Computed values

HSEsol gives BiPt₁₆Zr (space group C2/m) a calculated band gap of 0.00 eV.
hybrid DFT (HSE06) gives AuInS (space group R-3m) a calculated band gap of 0.00 eV.
DFT (r2SCAN) predicts that MnP-type PdSn has a volume of 19.5 Å³ per atom. In experiments on PdSn (Pnma), the volume is 18.74 Å³/atom (diffraction).
hybrid DFT (HSE06) predicts that MgAlInGeO6 (space group R3) has a formation energy per atom of -2.31 eV/atom.
optB88-vdW predicts that red lead (space group Pbam) (+0.5% biaxial strain parallel to (001)) has a mh* (harmonic average over directions) of 0.784 m_0.
DFT (r2SCAN) gives Cu₃Nb₅ (space group P4/mmm) (cell parameters taken from Zr₅Cu₃) a mean distance to the closest neighbouring atom of 2.852 Å and a d_avg (Nb site to first-shell neighbours) of 3.056 Å.
DFT (PBEsol) predicts that MgMnO₆Te (space group P312) (remark: not the ground state) has a magnetic moment per atom of 0.33 Bohr magnetons per atom.
DFT (r2SCAN) gives CdO₁₀V₄ (space group Amm2) a theoretical density of 3.583 g cm⁻³, a mean distance to the closest neighbouring atom of 1.758 Å, a unit cell dimension a of 11.31 Å, a cell parameter along the b axis of 3.605 Å, a cell parameter along the c axis of 10.83 Å and an average distance from the Cd site to its 4 nearest neighbors of 2.206 Å.
DFT (PBEsol) predicts that neptunium tetrabromide (space group I4₁/amd) (+0.75% biaxial strain parallel to (100)) has a cell parameter along the c axis of 7.973 Å, a theoretical density of 6.133 g cm⁻³, a mean distance to the closest neighbouring atom of 2.774 Å, a shortest Np–X distance (X in the first shell) of 2.768 Å, a distance from neptunium to the furthest atom in its first coordination sphere of 3.020 Å and a strain perpendicular to the (100) plane of -0.195 %.
PET-OMat-S (machine-learned potential) predicts that BiGeIn (space group Cm) has a lowest zone-centre optic mode frequency (negative when imaginary) of 20.41 cm⁻¹.
TPSS gives Co₃MoRu₃Ta (space group P-4m2) a calculated band gap of 0.00 eV.
MACE-MPA-0 (machine-learned potential) predicts that FeLaSn₂ (space group Cmcm) (remark: without LO-TO splitting) has a highest phonon wavenumber at q = 0 (without LO–TO splitting) of 214 cm⁻¹.